We ran r2SCAN+D4 with independent particles and HSE06's gap, at long wavelengths on Rh₂TeBr₅ in P1̄, triclinic (gap: HSE06, wavelength: 589, thickness: 500) and found that its long-wavelength refractive index (IPA) is 2.83 and its independent-particle birefringence Δn in the long-wavelength limit is 0.118. When ThLaI₄ in Pmma, orthorhombic is calculated with vdW-DF3-opt2, the density ρ is 6.54 g cm⁻³, the E_hull (compound itself excluded from the hull) is 98 meV per atom and the DOS at the Fermi level is 0.46 per eV per atom. We ran DFT (r2SCAN) on CuCeLiP₂ in P3m1, trigonal and found that its magnetization M is 0.00 μ_B/atom. We ran DFT (r2SCAN) on ZnRaSbAs in P4/nmm, tetragonal and found that its average volume per atom is 29.0 Å3/atom. When BePO₃F in R3, rhombohedral is calculated with DFT (r2SCAN) (remark: without LO-TO splitting), the highest-frequency Γ mode without LO–TO splitting is 1316 1/cm. When vacancy-ordered double perovskite Rb2TeI6 in P4/mnc is calculated with DFT (r2SCAN), the magnetization M is 0.00 μ_B/atom. When Li2IrTl in Fm-3m is calculated with DFT (r2SCAN), the magnetization M is 0.00 μ_B/atom. We ran r2SCAN+rVV10 on LaCs₂IO₆ in R3̄m, rhombohedral and found that its average volume per atom is 18.3 Å3/atom. We ran r2SCAN (on a learned potential's structures, which DFT didn't relax again where its forces were small, with any size correction from that potential's own relaxations) on α-Be₃N₂ (ion: Be, by: vacancy, directions: 1) and found that its activation energy for beryllium migration by the vacancy mechanism along the most favourable path is 0.85 eV. When KNaTe in Pnma is calculated with hybrid DFT (HSE06), the calculated E_g (direct) is 2.82 eV, the density ρ is 3.09 g cm⁻³ and the E_hull (compound itself excluded from the hull) is -28 meV per atom. We ran DFT (r2SCAN) on CoSrOS in P6₃mc, hexagonal and found that its magnetization M is 0.00 μ_B/atom. We ran DD-RSH-CAM with spin-orbit coupling on tetragonal HgAg₂I₄ and found that its calculated bandgap energy is 2.71 eV. In the lab, HgAg2I4 (I-4) shows a band gap of 2.45 eV (nanostructure, diffuse reflectance).